Calculated properties

compound  space group  functional  elastic constant C33 [GPa]  elastic constant C44 [GPa]  elastic constant C66 [GPa]  expt.
perovskite KMgF3  Pm-3m  rVV10  139  46.0  46.0  C44 = 49.83 GPa